Computed values

When orthorhombic HfTaNbZrO8 in Cmm2 (uniaxial [100] strain of +3%, laterally clamped) is calculated with r2SCAN meta-GGA, the calculated band gap is 0.00 eV.
We ran rVV10 on YNbO4 in P-4m2 and found that its calculated band gap is 1.70 eV. Measurements on YNbO4 (monoclinic fergusonite, C2/c) find a band gap of 4.55 eV (powder, UV-vis diffuse reflectance).